MoCo5RhGa in Pmmm was studied in DFT-PBEsol, where its bulk modulus equals 259 GPa. tetragonal WPtAg in P4/nmm, no. 129 was studied in DFT-PBEsol, where its bulk modulus equals 214 GPa. Within hybrid DFT (HSE06), CoMn7 in Fm-3m (remark: doubtful) is found to have a bulk modulus of 47 GPa. orthorhombic SrPbHf₂O₆ in Imm2, no. 44 was studied in DFT-PBEsol, where its bulk modulus equals 166 GPa. PtNiSi in P3m1 was studied in hybrid DFT (HSE06), where its bulk modulus equals 184 GPa. orthorhombic Fe₆InPb₅ in Imm2, no. 44 was studied in PET-OMat-S (machine-learned potential), where its bulk modulus equals 64 GPa. La2SbAs in P4/mmm was studied in DFT-PBEsol, where its bulk modulus equals 63 GPa. Within hybrid DFT (HSE06), tetragonal TaAg₂Cu₃ in P4mm, no. 99 is found to have a bulk modulus of 127 GPa. TaNi2Ga in Fm-3m was studied in DFT-PBEsol, where its bulk modulus equals 215 GPa. orthorhombic Cd₃PbSe₄ in Pmmm, no. 47 was studied in DFT-PBEsol, where its bulk modulus equals 65 GPa. Within DFT-PBEsol, orthorhombic HfPb₂GeO₈ in Pmmm, no. 47 is found to have a bulk modulus of 171 GPa. Within SevenNet-l3i5 (machine-learned potential), tetragonal LaTi₂Ir₃ in P4/mmm, no. 123 is found to have a bulk modulus of 165 GPa. rhombohedral ZnHg₃S₄ in R3m, no. 160 was studied in BEEF-vdW, where its bulk modulus equals 49 GPa. Within DFT-PBEsol, hexagonal Ag₅In in P6̄m2, no. 187 is found to have a bulk modulus of 101 GPa. Within SevenNet-0 (machine-learned potential), cubic Rb₃SeO₄F in P4̄3m, no. 215 is found to have a bulk modulus of 24 GPa. Within DFT-PBEsol, orthorhombic TaWCN in Pmm2, no. 25 is found to have a bulk modulus of 383 GPa. Within hybrid DFT (HSE06), cubic MgScCu₂ in Fm3̄m, no. 225 is found to have a bulk modulus of 78 GPa. Within MACE-MPA-0 (machine-learned potential), orthorhombic Hf₃WCN₃ in Amm2, no. 38 is found to have a bulk modulus of 278 GPa. Within DFT-PBEsol, cubic BaSrY₄O₈ in F4̄3m, no. 216 is found to have a bulk modulus of 114 GPa. Within PET-OMAD-S (machine-learned potential), Ti3Mo5 in C2 is found to have a bulk modulus of 190 GPa. trigonal Rh₄S₃OCl₄ in P3m1, no. 156 was studied in r²SCAN+rVV10, where its bulk modulus equals 41 GPa. Within DFT (r2SCAN), tetragonal Sc₂PdCu₂ in I4/mmm, no. 139 is found to have a bulk modulus of 115 GPa. Within CHGNet 0.3.0 (machine-learned potential), rhombohedral CaVO₂ in R3̄m, no. 166 (remark: not the ground state) is found to have a bulk modulus of 111 GPa. Within PET-MAD-S 1.6 (machine-learned potential), monoclinic Ti₂WMoC₄ in P2/m, no. 10 is found to have a bulk modulus of 262 GPa. Within DFT-PBEsol, orthorhombic SnHfSi₂O₈ in Cmmm, no. 65 is found to have a bulk modulus of 249 GPa. orthorhombic NbW in Cmme, no. 67 was studied in DFT (r2SCAN), where its bulk modulus equals 238 GPa. Within rVV10, trigonal Mo₂TiS₃Se₃ in P3m1, no. 156 is found to have a bulk modulus of 46 GPa. stannite-type Cu₂ZnSnS₄ was studied in PET-OMAD-S (machine-learned potential), where its bulk modulus equals 76 GPa. In experiments on Cu2ZnSnS4 (ordered kesterite, I-4), the bulk modulus is 74 GPa (300 K, high-pressure powder XRD). monoclinic Ta₂VCN₂ in Cm, no. 8 was studied in DFT-PBEsol, where its bulk modulus equals 336 GPa. tetragonal Nb₂RuCu in P4/mmm, no. 123 was studied in hybrid DFT (HSE06), where its bulk modulus equals 215 GPa. Within PET-OMAD-S (machine-learned potential), LiMgTeI in P3m1 is found to have a bulk modulus of 24 GPa. Within rVV10, Nb4Si3GeTe4 in I-42m is found to have a bulk modulus of 55 GPa.